wurtzite zinc(II) oxide (P63mc, #186), (10-10)-oriented surface, 8.5 Å thick film | PBE+D4 | electron affinity 4.83 eV; vs measured: electron affinity 4.6 eV ((10-10) face)
HfSn2Se6 (C2/m), sheet, 2 layers | HSE06@PBE | electron affinity 5.38 eV
AlN, (110) film, about 11 Å thick, with Sc for the outermost Al | DFT (PBE) | electron affinity 1.72 eV
Bi3SbTe6, two-dimensional (2D) nanosheet | DFT (PBE) | electron affinity 4.45 eV